When SnSi7Ge8 (space group Pm) (+1% biaxial strain in the (100) plane) is calculated with PET-OMat-S (machine-learned potential), the cell volume per atom is 23 Å^3/atom.

We ran DFT-PBE on BaPbPI (space group #25) and found that its cell volume per atom is 49 Å^3/atom.

We ran DFT (r2SCAN) on Ba2CaSn3O9 (space group #164) and found that its cell volume per atom is 14 Å^3/atom.

As measured, TiFe (Pm-3m) has a volume of 13.18 Å³/atom (diffraction). When B2 TiFe is calculated with AM05, the cell volume per atom is 12 Å^3/atom.

When orthorhombic perovskite lanthanum yttrium oxide is calculated with DFT-PBE, the cell volume per atom is 15 Å^3/atom.

We ran DFT-PBE on hafnium titanate (space group #115) and found that its cell volume per atom is 11 Å^3/atom.

In experiments on Y2O3 (Ia-3) at ambient pressure, the volume is 14.90 Å³/atom (295 K, diffraction). We ran SevenNet-0 (machine-learned potential) on hexagonal yttrium oxide (space group #164) (5 GPa) and found that its cell volume per atom is 13 Å^3/atom.

When AgAlO2 (P63/mmc) at ambient pressure is measured, the volume is 11.09 Å³/atom (diffraction). When silver aluminate (space group #160) (1.5 GPa) is calculated with DFT-PBE, the cell volume per atom is 11 Å^3/atom.

When Mn2FeNi5 (space group Pmmm) is calculated with MEAM (force field), the cell volume per atom is 11 Å^3/atom.

When WSSe (space group #187) is calculated with PBE+D3(BJ), the cell volume per atom is 19 Å^3/atom.

We ran PET-OMat-S (machine-learned potential) on InTe3 (space group R3m) and found that its cell volume per atom is 32 Å^3/atom.

We ran DFT-PBEsol on HfMoC (space group P3m1) and found that its cell volume per atom is 14 Å^3/atom.

When Ti2SiN (space group #166) (biaxially strained by +2.25% in the (11-20) plane) is calculated with DFT-PBE, the cell volume per atom is 13 Å^3/atom.

When SnTaSeTe3 (space group P3m1) is calculated with vdW-DF2, the cell volume per atom is 34 Å^3/atom.

When Mg5Cd2O7 (space group #12) is calculated with SevenNet-0 (machine-learned potential), the cell volume per atom is 11 Å^3/atom.

We ran DFT-PBE on PbTi2SnO6 (space group #123) (3 GPa) and found that its cell volume per atom is 12 Å^3/atom.